1. Sc2PtCoGa4 (Amm2): AM05 density of states within about 0.2 eV of the Fermi level 0.613 states/eV per atom
2. BaIn3 (Pm-3m): LDA (remark: doubtful) mean Fermi velocity 6.803 10⁵ m/s
3. C7H4NiO2S7 (C2/c), at 2 GPa: MACE-MPA-0+D3(BJ) (machine-learned potential) lowest optical phonon at the zone centre (negative if imaginary) 36.73 cm⁻¹
4. Pd2NiSn (P4/nmm): HSE12 volume 15 Å³ per atom
5. Hf2Ga2C (R-3m): HSE06 calculated band gap 0.0 eV
6. Cs2Rb2Ag2PAs (Pm): r²SCAN (remark: doubtful) electron effective mass 0.37 electron masses
7. Ti2V2C3 (R3m), at 3 GPa: optB86b-vdW density of states within about 0.2 eV of the Fermi level 0.494 states/eV per atom
8. Cr5W4 (P-3m1): r²SCAN density of states within about 0.2 eV of the Fermi level 0.578 states/eV per atom
9. HfPtTe4 (C2/m): rSCAN (remark: doubtful: it includes the strain energy of another functional's geometry) formation energy -0.6 eV per atom
10. C12H12S4 (P2_1/c): r2SCAN+D3(BJ) shortest distance from S to its first shell of neighbours 1.737 Å, longest distance from S to its first shell of neighbours 1.766 Å
11. C16H48Ge4Ga2P2 (P-1): r2SCAN+D3(BJ) (remark: doubtful) electron effective mass 0.51 electron masses
12. TaWMo2C4 (P3m1), +2% biaxial strain in the (0001) plane: PBEsol density of states within about 0.2 eV of the Fermi level 0.341 states/eV per atom, energy relative to the unstrained cell 19.65 meV/atom, mean in-plane stress, positive in tension 14.62 GPa
13. CoNi6Cu5 (Immm): r²SCAN volume 11 Å³ per atom
14. M'-LuTaO4 (P2/c), +0.75% biaxial strain in the (010) plane: r²SCAN electron effective mass 2.01 electron masses
15. Co3PtPd (R3m), spins ferromagnetic: r²SCAN density of states within about 0.4 eV of the Fermi level 0.902 states/eV per atom, spin polarisation near the Fermi level -67.41 %, largest spin moment on one atom 2.094 μB
16. YCrNi6 (P4/mmm): LDA longitudinal speed of sound in a polycrystal 5.858 km/s, transverse speed of sound in a polycrystal 3.064 km/s, elastic Debye temperature 449.7 K
17. Hf2TiS4Se2 (Cm), -0.5% biaxial strain in the (001) plane: HSE06+D3 volume 22 Å³ per atom
18. Ag2POF5 (Imm2), on the lattice of Ag2AsOF5: HSE06 calculated band gap 3.7 eV
19. Sr5Ag (P4/mmm): r²SCAN lattice constant a 4.089 Å, lattice constant c 16.69 Å, density 3.248 g/cm³, mean distance to the nearest neighbour 3.761 Å
20. Lu6O6SeS2 (P-31m): PBEsol elastic constant C33 222.3 GPa, elastic constant C44 85.47 GPa, Poisson's ratio (Hill average) 0.269, longitudinal speed of sound in a polycrystal 4.982 km/s, transverse speed of sound in a polycrystal 2.803 km/s, elastic Debye temperature 373.1 K
21. ordered Hf0.75Ti0.25S2 (R-3m): HSE06+D3(BJ) calculated smallest direct gap 1.377 eV
22. W4IrRh3 (Fmm2): r²SCAN formation energy -0.2 eV per atom
23. LiTaOsSn (F-43m): HSE06 volume 16 Å³ per atom
24. C3H6Cl6Si3 (P-1): r2SCAN+D3(BJ) (remark: without LO-TO splitting) highest zone-center phonon 3104 cm⁻¹
25. 2H-WSe2, +1.12% shear strain between [1-100] and [11-20]: PBEsol (remark: doubtful) electron effective mass 0.49 electron masses
26. α-MoB2, -1.5% biaxial strain in the (11-20) plane: r2SCAN+D3(BJ) volume 8 Å³ per atom; vs measured: unstrained MoB2 (P6/mmm): volume = 8.36 Å³/atom (diffraction)
27. Mg3CdZn3O7 (R3m), +2.4% biaxial strain in the (0001) plane: r²SCAN strain normal to the (0001) plane -1.696 %
28. C11H17NO3 (P1): r2SCAN+D4 formation energy -0.3 eV per atom
29. MnCo4Te6 (R-3), -3% biaxial strain in the (0001) plane: PBEsol (remark: not the ground state; doubtful) energy relative to the unstrained cell 15.60 meV/atom
30. NaLiV2S4 (P-3m1), on the lattice of NaLiTa2S4: rVV10 shear modulus (Hill average) 41.39 GPa, Young's modulus (Hill average) 99.07 GPa, elastic constant C11 130.8 GPa, elastic constant C12 31.61 GPa, elastic constant C13 15.23 GPa
31. BaCd2Pd (Cmcm): PET-OMat-S (machine-learned potential) lowest optical phonon at the zone centre (negative if imaginary) 56.26 cm⁻¹
32. Cu4MnSi2S7 (C2): HSE06 calculated band gap 2.6 eV